Calculated properties

Compound  Space group  System  Theory  Remark  Result  measured
orthorhombic BaNiGa₂  #63  -  r2SCAN+rVV10  -  density of states within about 0.4 eV of the Fermi level 0.541 states/eV per atom  -
rhombohedral HfPtGa₆  #166  neutral hafnium self-interstitial, 32 atoms/cell  r2SCAN-L  -  density of states within about 0.4 eV of the Fermi level 0.339 states/eV per atom  -
CsCl-type CoSi  Pm-3m  -  r²SCAN  -  density of states within about 0.4 eV of the Fermi level 0.509 states/eV per atom; spin polarisation near the Fermi level -64.91 %; largest spin moment on one atom 0.930 μB  -
orthorhombic Y₃AsS₂  #71  neutral sulfur vacancy, 30 atoms/cell  LDA  -  density of states within about 0.4 eV of the Fermi level 0.393 states/eV per atom  -
rhombohedral Co₃Ag₂PdSb₆  #148  -  HSE06  doubtful: the run may have ended in a false, metastable or unconverged electronic or spin state  density of states within about 0.4 eV of the Fermi level 0.379 states/eV per atom; energy of mixing from CoPdSb2 and CoAgSb2 in the P-3m1 structure 6.601 meV/atom  -
trigonal ordered Sn₀.₀₆₂₅Si₀.₉₃₇₅  #156  neutral silicon vacancy (site 11 of 15), 64 atoms/cell  MS-PBEl  -  density of states within about 0.4 eV of the Fermi level 0.085 states/eV per atom  -
cubic CoF₂  #205  -  PBEsol  not the ground state  density of states within about 0.4 eV of the Fermi level 1.155 states/eV per atom; spin polarisation near the Fermi level -99.67 %; largest spin moment on one atom 2.628 μB  CoF2 (rutile, P42/mnm): ordered moment 2.57 μB (powder, for Co, neutron diffraction)
A15 Nb₃In  -  niobium-site hafnium, 1-in-24 replacement  BLYP  doubtful: the cells may differ in a second way, such as a distortion that only some of them made, so their differences needn't come from the stated change  density of states within about 0.4 eV of the Fermi level 1.247 states/eV per atom  -
IrRh5Al6  C2/m  Ga substituting for Al (next to 2 Ir and 6 Rh), 1 in 18  r²SCAN  -  density of states within about 0.4 eV of the Fermi level 0.318 states/eV per atom  -
VOF  P41212  -  WC  -  density of states within about 0.4 eV of the Fermi level 0.684 states/eV per atom; spin polarisation near the Fermi level 100 %; largest spin moment on one atom 1.867 μB  -
hexagonal ScGaAl  #187  scandium-site hafnium, 1-in-12 replacement  r2SCAN+SOC  -  density of states within about 0.4 eV of the Fermi level 0.336 states/eV per atom  -
cubic ReO₃  -  oxygen-site selenium, 1-in-24 replacement  SOGGA  -  density of states within about 0.4 eV of the Fermi level 0.278 states/eV per atom  -
monoclinic TiSn₂S₂TeSe₃  #8  -  rev-vdW-DF2  -  density of states within about 0.4 eV of the Fermi level 0.302 states/eV per atom  -
triclinic NbReS₄  #2  -  r2SCAN-L  -  density of states within about 0.4 eV of the Fermi level 0.346 states/eV per atom  -
hexagonal Ag₂Al  #189  neutral silver-on-aluminum antisite defect (site 2 of 2), 27 atoms/cell  LDA  doubtful  density of states within about 0.4 eV of the Fermi level 0.198 states/eV per atom  -
hexagonal LaAu₅  #191  -  HSE06  -  density of states within about 0.4 eV of the Fermi level 0.423 states/eV per atom  -
cubic MgScCu₄  #216  neutral scandium-on-magnesium antisite defect, 48 atoms/cell  LDA  -  density of states within about 0.4 eV of the Fermi level 0.573 states/eV per atom  -
SrMg6Al2  P4/mmm  -  WC  -  density of states within about 0.4 eV of the Fermi level 0.417 states/eV per atom  -
Sn3Si7  Imm2  Bi substituting for Si (site 1 of 7), 1 in 21  TM  -  density of states within about 0.4 eV of the Fermi level 0.173 states/eV per atom  -
hexagonal close-packed Ru  -  zirconium on a lattice site, 1-in-36 replacement  HSE06  -  density of states within about 0.4 eV of the Fermi level 0.626 states/eV per atom  -
monoclinic MnRuBi₄  #10  -  SCAN  -  density of states within about 0.4 eV of the Fermi level 0.579 states/eV per atom; spin polarisation near the Fermi level 0.51 %; largest spin moment on one atom 3.930 μB  -
trigonal Zr₃Se₂Te₄  #164  -  r2SCAN+D3(BJ)  -  density of states within about 0.4 eV of the Fermi level 0.247 states/eV per atom  -
monoclinic CaNi₄Ga₈  #12  nickel-site zinc, 1-in-8 replacement  PBEsol  -  density of states within about 0.4 eV of the Fermi level 0.343 states/eV per atom  -
Sr2Pt4Ga3Sn  P-4m2  Cd substituting for Sn, 1 in 4  PBEsol  -  density of states within about 0.4 eV of the Fermi level 0.501 states/eV per atom  -